MgTiO₂ (P6₃/mmc) by HSE -> theoretical lowest direct bandgap 2.24 eV
ordered LaIn₀.₅Al₀.₅O₃ (P2₁/c) by HSE -> theoretical VBM–CBM gap 5.7 eV
Mn₂Pt₆B (Fm3̄m), neutral Mn-site vacancy (V(Mn)), Mn-rich regime by r²SCAN -> defect formation energy 2.7 eV
In2(CN2)3 (R-3c) by r2SCAN+rVV10 -> bulk modulus K 81 GPa
Cu₃Ge₂Nb₂O₁₂ (C2/m), (101̄)-oriented surface by r2SCAN+U -> specific surface energy 1.9 J/m^2
Li₂MnZrO₄ (I4̄m2) by r2SCAN+U -> formation energy from the elements -2.7 eV per atom
ordered BeGe₀.₅Si₀.₅As₂ (C2) by r2SCAN+rVV10 -> bulk modulus K 82 GPa
Hg6SiAs2S2F6 (P3m1) by r2SCAN+rVV10 -> mass density 6.80 g/cm^3, decomposition energy (negative if stable) -16 meV atom⁻¹, cohesion energy 3.04 eV per atom
Fe₂O₂(TeO₃) (P1̄), (001)-oriented surface by r2SCAN+U -> ionization energy 5.4 eV
CaPd₉Hg₂ (R3̄m) by r²SCAN -> magnetization M 0.0 μB/atom
platinum monobismuthide (Pmma) by optB86b-vdW -> formation energy from the elements -0.2 eV per atom
TaV₂Sn₂C₂ (R3̄m) by GGA-PBEsol -> mass density 9.27 g/cm^3, decomposition energy (negative if stable) 70 meV atom⁻¹, density of states at the Fermi energy 0.77 per eV per atom
Ni₄Rh (I4/m) by r²SCAN -> mass density 9.94 g/cm^3, decomposition energy (negative if stable) -1 meV atom⁻¹, cohesion energy 4.79 eV per atom, density of states at the Fermi energy 1.12 per eV per atom
Y2C (P-3m1) by r²SCAN -> theoretical VBM–CBM gap 0.0 eV; vs experiment: Y2C (R-3m): band gap = 0 eV (metallic, no gap)
Mn3Fe7Ge6 (P-62m) by r²SCAN -> formation energy from the elements 0.0 eV per atom
Al4W3N8 (P63/mmc), (10-11) surface by r²SCAN -> specific surface energy 2.1 J/m^2
Be₃ScN₃ (P3̄1m) by r²SCAN -> theoretical lowest direct bandgap 2.74 eV
EuTiO3 (Pm-3m) by r²SCAN -> atomic volume 12 Å3/atom; vs experiment: volume = 11.91 Å³/atom (diffraction)
AgInTe2 (I-42d) by HSE -> theoretical lowest direct bandgap 0.99 eV; vs experiment: smallest direct gap = 1.12 eV (300 K, absorption)
CoAlO₃ (R3c), (101̄4)-oriented surface, nonmagnetic calculation by r²SCAN (remark: may be polar) -> specific surface energy 2.6 J/m^2
tantalum diarsenide (C2/m), (101̄)-oriented surface by r²SCAN -> workfunction 5.0 eV
tellurium(I) iodide (P3̄m1) by r2SCAN+D4 -> atomic volume 39 Å3/atom; vs experiment: TeI (P-1): volume = 38.50 Å³/atom (diffraction)
lithium iron dioxide (P6₃mc) by HSE -> magnetization M 0.0 μB/atom
rhombohedral germanium(II) selenide (R3m), (011̄2)-oriented surface by r2SCAN+rVV10 -> specific surface energy 0.3 J/m^2